{"formula": "In8As5Sb3", "sg": "Pm", "case": "using the In8P5Sb3 cell parameters", "xc": "DFT (PBE)", "nearest-neighbor distance averaged over all atoms [Å]": 2.656, "average of the 4 shortest interatomic distances from the As site [Å]": 2.649}
{"formula": "bismuth ruthenium oxide BiRuO3", "sg": "R3c", "case": "uniaxial strain ε = +0.75% along [0001]", "xc": "DFT (PBE)", "cell volume per atom [Å3/atom]": 12}
{"formula": "NbWS4", "case": "sheet", "xc": "MACE-MPA-0 (machine-learned potential)", "remark": "without LO-TO splitting", "highest Γ-point phonon frequency [1/cm]": 382}
{"formula": "RuCo3Ge2Si2", "sg": "Cm", "case": "under biaxial strain of -2% in the (001) plane", "xc": "DFT (PBEsol)", "density of states within about 0.2 eV of the Fermi energy [states/eV per atom]": 0.561, "strain energy per atom [meV/atom]": 10.37, "direction-averaged in-plane stress σip (positive for tension) [GPa]": -6.641}
{"formula": "cesium cobalt iron oxide Cs5Co2FeO6", "sg": "I-42d", "xc": "PBE+U", "heat of formation [eV atom⁻¹]": -1.5}
{"formula": "calcium zirconium titanium oxide Ca2ZrTiO6", "sg": "P4/mmm", "xc": "DFT (PBEsol)", "crystallographic density Dx [g cm⁻³]": 4.147, "nearest-neighbor distance averaged over all atoms [Å]": 2.104, "unit cell dimension a [Å]": 3.992, "lattice constant c [Å]": 7.919, "average of the 12 shortest interatomic distances from the Ca site [Å]": 2.817}
{"formula": "SnGeO4", "sg": "Cmmm", "xc": "DFT (PBE)", "lowest ω_opt(Γ) (< 0 if imaginary) [1/cm]": 120.2}
{"formula": "In4P3Sb", "sg": "Amm2", "xc": "SevenNet-0 (machine-learned potential)", "Debye temperature ΘD from the average sound velocity [K]": 206.1}
{"formula": "In2GaAlP2As2", "sg": "P1", "xc": "PET-OMat-S (machine-learned potential)", "heat of formation [eV atom⁻¹]": -0.3}
{"formula": "indium gallium arsenide In4GaAs5", "sg": "R3m", "case": "pressurized to 2 GPa", "xc": "revPBE", "cell volume per atom [Å3/atom]": 29}
{"formula": "hawleyite (CdS)", "experiment": "electronic permittivity = 5.27 (zincblende)", "xc": "DFT (PBEsol)", "remark": "doubtful", "mean high-frequency relative permittivity": 6.582}
{"formula": "Na-Y-Bi compound NaYBi", "sg": "I4/mmm", "xc": "DFT (PBE)", "cell volume per atom [Å3/atom]": 30}
{"formula": "zirconium oxide Zr3O", "sg": "P6_322", "case": "+1.5% biaxial (10-10) strain at constant perpendicular cell length", "xc": "r2SCAN meta-GGA", "remark": "doubtful: the average over energy may be far from the value at the Fermi level itself, and can even change the other way", "density of states within about 0.2 eV of the Fermi energy [states/eV per atom]": 0.657}
{"formula": "Sc3InO6", "sg": "R3", "xc": "RPBE", "cell volume per atom [Å3/atom]": 13}
{"formula": "zirconium titanium nitride ZrTiN2", "sg": "P-6m2", "xc": "TPSS", "cell volume per atom [Å3/atom]": 11}
{"formula": "W-Mo compound WMo", "sg": "Cmmm", "xc": "DFT (PBE)", "lowest ω_opt(Γ) (< 0 if imaginary) [1/cm]": 138.3}
{"formula": "Ge2Si3C5", "sg": "Cm", "xc": "PBE0@PBE", "calculated band-gap energy [eV]": 3.0}
{"formula": "fluorite-type PtAl2", "sg": "Fm-3m", "xc": "DFT (PBEsol)", "remark": "without LO-TO splitting", "highest Γ-point phonon frequency [1/cm]": 299}
{"formula": "body-centered cubic W", "experiment": "volume = 15.85 Å³/atom (298 K, diffraction)", "xc": "LAK", "cell volume per atom [Å3/atom]": 16}
{"formula": "Si2GeSn", "sg": "P3m1", "case": "under biaxial strain of -3% in the (0001) plane", "xc": "GFN1-xTB (tight binding)", "strain energy per atom [meV/atom]": 19.26, "direction-averaged in-plane stress σip (positive for tension) [GPa]": -4.120}
{"formula": "Hg6S5Te", "sg": "P3m1", "xc": "DFT (PBE)", "crystallographic density Dx [g cm⁻³]": 7.220, "nearest-neighbor distance averaged over all atoms [Å]": 2.621, "unit cell dimension a [Å]": 4.318, "lattice constant c [Å]": 21.25, "average of the 4 shortest interatomic distances from the Hg site [Å]": 2.652}
{"formula": "cubic PbHfO3", "experiment": "PbHfO3 (perovskite, Pbam): band gap = 3.4 eV (optical measurement)", "xc": "HSE06@PBE", "calculated band-gap energy [eV]": 3.5}
{"formula": "titanium tantalum carbide TiTaC2", "sg": "R-3m", "case": "using the HfTaC2 cell parameters", "xc": "DFT (PBEsol)", "density of states within about 0.2 eV of the Fermi energy [states/eV per atom]": 0.331, "Fermi velocity averaged over the Fermi surface [10⁵ m/s]": 6.227}
{"formula": "lead zirconium titanium oxide Pb2ZrTiO6", "sg": "I4mm", "case": "under biaxial strain of -2% in the (001) plane", "xc": "DFT (PBEsol)", "harmonic mean of the directional hole effective masses [m_0]": 0.477, "strain energy per atom [meV/atom]": 6.490, "direction-averaged in-plane stress σip (positive for tension) [GPa]": -3.442}
{"formula": "ZrO2", "sg": "P42/nmc", "experiment": "highest zone-centre phonon = 648 cm⁻¹ (tetragonal, powder, Raman spectroscopy)", "xc": "PET-OMat-S (machine-learned potential)", "remark": "without LO-TO splitting", "highest Γ-point phonon frequency [1/cm]": 621}
{"formula": "indium gallium antimonide InGaSb2", "sg": "P3m1", "case": "under biaxial strain of -2% in the (0001) plane", "xc": "DFT (PBEsol)", "strain energy per atom [meV/atom]": 9.162, "direction-averaged in-plane stress σip (positive for tension) [GPa]": -2.207}
{"formula": "magnesium zinc sulfide MgZn3S4", "sg": "P3m1", "experiment": "Zn0.75Mg0.25S (alloy, P63mc): band gap = 3.95 eV (film, 300 K, optical transmission)", "xc": "r2SCAN+D3(BJ)-ATM", "calculated minimum direct energy gap [eV]": 2.926}
{"formula": "scandium aluminum nitride ScAlN2", "sg": "I4_1/amd", "xc": "DFT (PBEsol)", "heat of formation [eV atom⁻¹]": -1.6}
{"formula": "tungsten nitride WN", "sg": "P-6m2", "case": "using the WC cell parameters", "xc": "RPBE", "density of states within about 0.2 eV of the Fermi energy [states/eV per atom]": 0.526, "Fermi velocity averaged over the Fermi surface [10⁵ m/s]": 6.757}
{"formula": "TiNbB2", "sg": "P4/mmm", "xc": "DFT-LDA", "heat of formation [eV atom⁻¹]": -0.6}
{"formula": "WMoTe4", "case": "sheet", "xc": "PBE+U", "remark": "without LO-TO splitting", "highest Γ-point phonon frequency [1/cm]": 276}
{"formula": "Zr2Co2AsSb", "sg": "R3m", "xc": "PET-OMat-S (machine-learned potential)", "heat of formation [eV atom⁻¹]": -0.8}